{"compound": "C3H6N8", "space_group": "P-1, no. 2", "system": "external pressure of 1 GPa", "method": "r2SCAN+D3(BJ)-ATM", "average volume per atom [Å³/atom]": 8.0, "experiment": "C3H6N8 (P-1) at ambient pressure: volume = 8.57 Å³/atom (150 K, diffraction)"}
{"compound": "CaSiOSe2", "space_group": "P212121, no. 19", "method": "r²SCAN", "Debye temperature ΘD from the average sound velocity [K]": 305.9}